Computed values

| Formula | Space group | Case | Theory | Remark | Result | experiment |
|---|---|---|---|---|---|---|
| TiPdNi2Si4 | Pm | - | DFT-r2SCAN | - | density of states within about 0.2 eV of the Fermi level 0.520 states/eV per atom | - |
| gamma-NaFeO2 | - | - | DFT (LDA) | doubtful: it includes the strain energy of another functional's geometry | formation energy -1.64 eV/atom | NaFeO2 (phase not stated): formation enthalpy -1.7237 eV/atom (298 K) |
| CuCl | I4_1/amd, #141 | under uniaxial strain of +2.4% in the [100] direction, other dimensions fixed | DFT-PBE | - | energy relative to the unstrained cell 0.761 meV/atom; uniaxial stress, positive in tension 0.427 GPa | - |
| Pb3SnSTe3 | P4/mmm, #123 | - | DFT-PBEsol | - | lowest optical phonon at the zone centre (negative if imaginary) -71.73 cm⁻¹ | - |
| AuSb2 | Pa-3 | - | WC | - | density of states within about 0.4 eV of the Fermi level 0.400 states/eV per atom | - |
| Hf3Nb2Mo3N8 | Pm, #6 | +3% uniaxial deformation along [100] | DFT-r2SCAN | - | density of states within about 0.4 eV of the Fermi level 0.386 states/eV per atom | - |
| Mn3O4 | Fd-3m, #227 | at p = 8 GPa | DFT-PBEsol | doubtful | density of states within about 0.4 eV of the Fermi level 0.658 states/eV per atom; spin polarisation near the Fermi level 38.47 % | - |
| InTe | P-6m2, #187 | +1.5% equibiaxial strain in (0001), other strain components zero | PBE+D3(BJ) | - | energy relative to the unstrained cell 2.605 meV/atom; mean in-plane stress, positive in tension 0.936 GPa | - |
| GeSiO4 | C2 | - | DFT (LDA) | - | theoretical band gap 4.76 eV | - |
| zinc-blende InSb | - | - | PET-OMat-S (machine-learned potential) | - | bulk modulus 37 GPa | bulk modulus 46.6 GPa (300 K, from measured elastic constants) |
| Cu2Bi | P6_3/mmc, #194 | at p = 6 GPa | DFT-PBE | - | volume 17.2 Å³/atom | - |
| LaYFe2O6 | P4/mmm, #123 | - | DFT-HSE06 | - | largest spin moment on one atom 3.980 μB | - |
| Fe2OF3 | Cmcm, #63 | -0.5% equibiaxial strain in (001) | DFT-PBE | not the ground state | longest distance from Fe to its first shell of neighbours 2.140 Å; strain normal to the (001) plane 0.491 % | - |
| HfZrO4 | Pban, #50 | +2% equibiaxial strain in (100), other strain components zero | PET-OMAD-S (machine-learned potential) | - | energy relative to the unstrained cell 11.45 meV/atom; mean in-plane stress, positive in tension 7.936 GPa | - |
| orthorhombic tridymite (SiO2) | C2221 | - | DFT-PBE | - | volume 15.7 Å³/atom | volume 15.08 Å³/atom (diffraction) |
| RbYS2 | R-3m, #166 | -2% equibiaxial strain in (11-20) | PET-OMAD-S (machine-learned potential) | without LO-TO splitting | highest zone-center phonon 274 cm-1 | - |
| TiSi | Cmmm | - | DFT-PBE | - | volume 14.6 Å³/atom | - |
| Li2BiGaO4 | P-3m1, #164 | - | mBJ | - | electron effective mass 0.43 m_e | - |
| Fe3IrPt3Ni5 | Pmmm, #47 | - | DFT-r2SCAN | doubtful: it includes the strain energy of another functional's geometry | formation energy -0.14 eV/atom | - |
| NiO | - | two-dimensional structure | WC | - | magnetic moment 0.53 μB/atom | - |
| PbSnO3 | P4mm | - | DFT-HSE06 | - | theoretical smallest direct gap 3.951 eV | PbSnO3 (Fd-3m): band gap 2.8 eV (powder, UV-vis diffuse reflectance) |
| Ba2ZrMoO6 | Fm-3m, #225 | - | PW91 | doubtful | largest spin moment on one atom 0.464 μB | - |
| Ni4GeSi3 | Amm2 | - | DFT-PBEsol | - | theoretical band gap 0.00 eV | - |
| Ba2ZrTiO6 | Fm-3m, #225 | at p = 7.5 GPa | DFT (LDA) | - | electron effective mass 0.57 m_e | - |